crystal, symmetry, case, method, remark, formation energy [eV per atom], experiment
ZrHf₂SiC₄, "P3m1, #156", "P3m1 configuration, 10% heteroatomic pairs", SevenNet-0 (machine-learned potential), -, -0.24, -
UNaSe₄, "R3̄m, #166", -, SevenNet-l3i5 (machine-learned potential), doubtful: it relaxed to a cell whose proportions differ from the given one's by over 8%, -0.83, -
Hf3Au3Zn3Al2Ga, P-1, -, r2SCAN, -, -0.41, -
Pt₂HfS₆, "C2/m, #12", -, HSE06+D3(BJ), doubtful: it includes the strain energy of another functional's geometry, -0.90, -
Ru₅Mo₂Ti₃, "P4/mmm, #123", -, MACE-MPA-0 (machine-learned potential), -, -0.37, -
Zn₇MgSe₈, "I4̄2m, #121", -, LDA, doubtful: it includes the strain energy of another functional's geometry, -0.65, -
In₃Au₄Sb₃, "P3m1, #156", -, OFR2, doubtful: it includes the strain energy of another functional's geometry, -0.12, -
MnKAgTe₂, "I4̄m2, #119", -, GAM, doubtful: it includes the strain energy of another functional's geometry, -0.39, -
HfTaZr, P3m1, -, PBEsol, -, 0.12, -
PbSrO₃, "Pm3̄m, #221", -, LDA, doubtful: it includes the strain energy of another functional's geometry, -1.88, "PbSrO3 (Pnma): formation enthalpy -949.4 kJ/mol, or -1.968 eV/atom (powder, 298.15 K, isoperibol solution calorimetry in 6M HCl)"
Mo₅W₄Nb, "P4/mmm, #123", -, HSE06, doubtful: it includes the strain energy of another functional's geometry, -0.06, -
SiSn, "Fm3̄m, #225", -, LDA, -, 0.27, -